Computed values

| formula | space group | system | theory | remark | result | measured |
|---|---|---|---|---|---|---|
| Bi7Ga2O11 | Cc, No. 9 | - | r2SCAN, for the best-conducting or the mean polarisation | - | ħω_p of the lowest plasmon (most conductive polarisation or polarisation average) 0.90 eV | - |
| PdRe2O8 | Fddd, No. 70 | - | vdW-DF3-opt2 | - | volume 15.9 Å³ per atom | - |
| LiCuFeSnS4 | Pm, No. 6 | - | Meep, on r2SCAN | - | WGP extinction ratio at 193 nm 31.0 dB; wire-grid polarizer transmittance at 193 nm 26 % | - |
| Y4InS3 | Pm-3m, No. 221 | - | r2SCAN meta-GGA | - | B_0 79 GPa | - |
| Cs3In2As3 | C2/m, No. 12 | temperature: 300 | r2SCAN+rVV10 | - | lattice thermal conductivity along the most conductive direction at 300 K (BTE, r2SCAN) 0.70 W/m·K; directionally averaged lattice thermal conductivity κ_l at 300 K for a monoisotopic composition (Peierls–Boltzmann equation, r2SCAN) 0.44 W/m·K; 4-phonon to total scattering rate ratio for heat-carrying modes (phonon BTE, r2SCAN, 300 K) 15.0 %; phonon mean-free-path at a normalised accumulated thermal conductivity of 0.5 at 300 K (Peierls–Boltzmann equation, r²SCAN) 11.2 nm; a-axis lattice thermal conductivity at 300 K (r2SCAN, phonon BTE) 0.27 W/m·K; r2SCAN lattice thermal conductivity κ_L in the b direction at 300 K from the phonon Boltzmann equation 0.70 W/m·K | - |
| KNaAl2Sb8 | Pm | - | phonons at Γ and the response to a field (r2SCAN+rVV10) | - | static dielectric constant ε_s (AMSET input) 22.9; effective POP energy 9 meV | - |
| CsZnInAs2 | I-4m2, No. 119 | - | HSE06+D3 | - | calculated smallest direct gap 0.83 eV; mass per unit volume 5.79 g/cc; ΔE vs. competing phases -21 meV/atom | - |
| Ti2WSi6 | C222 | - | r2SCAN meta-GGA | - | volume 13.7 Å³ per atom | - |
| HfO2 (hafnium dioxide) | I41/amd, No. 141 | temperature: 300 | Boltzmann equation in PET-MAD, on a structure that the potential relaxed and DFT didn't | - | ratio of coherences' conductivity κ_C to total lattice thermal conductivity at 300 K (Boltzmann equation, machine-learned force field) 2.35 %; Γ_4ph/Γ_total of heat-carrying modes (300 K, BTE, ML potential) 8.9 %; Λ at κ_cum/κ_L = 0.5 (MLP-based phonon BTE, 300 K) 29.2 nm; lattice thermal conductivity along the a axis at 300 K from the Boltzmann transport equation with a machine learning interatomic potential 16.26 W/m·K; lattice thermal conductivity along the b axis at 300 K from the Boltzmann transport equation with a machine-learning potential 16.26 W/m·K; lattice thermal conductivity κ_L in the c direction at 300 K from the phonon BTE with a machine learning interatomic potential 7.71 W/m·K | HfO2 (monoclinic, P21/c): thermal conductivity = 1.14 W/(m K); HfO2 (phase not stated): thermal conductivity = 1.73 W/(m K) (ceramic, density 9.0 g/cm3) |
| 6H-gallium(III) arsenide | P63mc, No. 186 | - | r2SCAN+rVV10 | - | formation enthalpy -0.44 eV atom⁻¹ | GaAs (F-43m): formation enthalpy = -17 kcal/mol (298 K) |
| Ba4Pd3Si16As4 | P-43n | - | r2SCAN meta-GGA | - | volume 21.1 Å³ per atom | - |
| PtAl2V2Te7 | P3m1, No. 156 | - | r2SCAN+D4 | - | net magnetization 0.00 μB/atom | - |
| Ti4TaN5 | I4/m, No. 87 | - | linear response in r2SCAN | - | λ_ep (r2SCAN) 0.92 | - |
| PdAl2O4 | I-42d | (321) surface | r2SCAN meta-GGA | may be polar | E_surf 1.47 J/m2 | - |
| GaAl2BO6 | Pna21, No. 33 | - | MPB, on r2SCAN with the gap of HSE06 | - | shortest wavelength with anomalous dispersion in a waveguide 499 nm | - |
| BaY4Ge3Si2O17 | P21/m, No. 11 | species: H2O Si | HSE06 hybrid DFT | - | exothermicity of the H2O uptake reaction 0.60 eV per molecule; H2O uptake by weight in the first reaction step 0.00 %; negative of the energy of reaction with solid silicon 3.63 eV per Si atom; relative mass increase Δm/m_0 for the first Si uptake step 8.1 % | - |
| PtP2S6 | C2 | - | r2SCAN+rVV10 | - | mass per unit volume 4.01 g/cc; ΔE vs. competing phases 7 meV/atom; E_coh 3.80 eV atom⁻¹ | - |
| cubic Laves phase ZrV2 | - | - | DFT (PBEsol) | - | volume 15.9 Å³ per atom | volume = 17.23 Å³/atom (diffraction) |
| NaSbN2 | R3m | - | Meep, on r2SCAN with the gap of HSE06 | - | WGP extinction ratio at 193 nm 33.8 dB; wire-grid polarizer transmittance at 193 nm 17 % | - |
| ordered Mg0.5Cd0.5Sb2 | C2, No. 5 | - | AMSET without the carriers' screening of phonons (r2SCAN's bands fitted to HSE06's, with spin-orbit coupling) | - | S (AMSET, n_e = 10¹⁹ cm⁻³, T = 600 K) -227 μV K⁻¹; 1/τ_POP (electrons, pure crystal, 600 K) 37.1 per ps; relative contribution of polar optical phonons to electron scattering in the pure crystal at 600 K 88 %; electrical conductivity at an electron concentration of 10¹⁹ cm⁻³ and 600 K (AMSET) 239 S/cm | - |
| ScIr3B | Pm-3m, No. 221 | - | r2SCAN meta-GGA | - | mass per unit volume 15.05 g/cc; E_coh 7.02 eV atom⁻¹; DOS at the Fermi level 0.417 per eV per atom | - |
| Pt2TiO6 | Pnnm, No. 58 | - | Boltzmann equation in r2SCAN | - | wave-like tunneling fraction of the lattice thermal conductivity at 300 K from the Boltzmann transport equation with r2SCAN 4.51 %; maximum-to-minimum directional phonon thermal conductivity ratio at 300 K from the r²SCAN functional 4.4; r2SCAN phonon thermal conductivity κ_ph in the direction of poorest heat conduction at 300 K 6.22 W/m·K; mean relative phonon linewidth at 300 K (r2SCAN) 3.8 %; average lattice thermal conductivity at 300 K from the Boltzmann transport equation with r2SCAN 13.56 W/m·K | - |
| LiFe3Te4 | P-43m, No. 215 | double counting: fixed, bands: r2scan, kelvin: 600 | r2SCAN+DMFT at 600 K with a fixed double counting | - | change in resistivity ρ on lowering the assumed scattering rate from Γ to Γ/10 4 %; DMFT power factor in the paramagnetic state at 600 K 0.1 μW/(cm K²); paramagnetic DMFT electronic thermal conductivity at 600 K 2.8 W/m·K | - |
| RhGa5 | I4/mcm, No. 140 | - | phonons alone in r2SCAN, at 300 K | - | electronic mean free path ℓ at T = 300 K calculated with r²SCAN 3.1 nm | - |
| BiTa3S6 | R-3c | - | HSE06 hybrid DFT | with spin-orbit coupling | ΔE vs. competing phases 35 meV/atom | - |
| Li2CdCl4 | P4122, No. 91 | temperature: 600, bands: hse06, carriers: electrons, doping: 19 | perturbation theory (r2SCAN) | - | ε_∞ (AMSET input) 2.9 | - |
| RhSn | P-62m, No. 189 | (10-10) surface | r2SCAN meta-GGA | - | E_surf 1.44 J/m2 | - |
| Sr4BeAl7O3(BO3)8F | R3, No. 146 | - | r2SCAN meta-GGA | - | static ε_r 5.5 | - |
| AcPtPb | P-6m2, No. 187 | - | r2SCAN+rVV10 | - | volume 27.4 Å³ per atom | - |
| CaGd2ThAs4 | R-3m, No. 166 | - | r2SCAN+rVV10 | - | modulus of rigidity (G) 46 GPa; elastic modulus (E) 113 GPa | - |
| GaAl4Sb4As | I-4 | - | r2SCAN meta-GGA | - | net magnetization 0.00 μB/atom | - |
| 4H-germanium | P63/mmc, No. 194 | (11-23) surface | r2SCAN meta-GGA | - | E_surf 1.18 J/m2 | Ge (Fd-3m): surface energy = 1.06 J/m² ({111} implied) |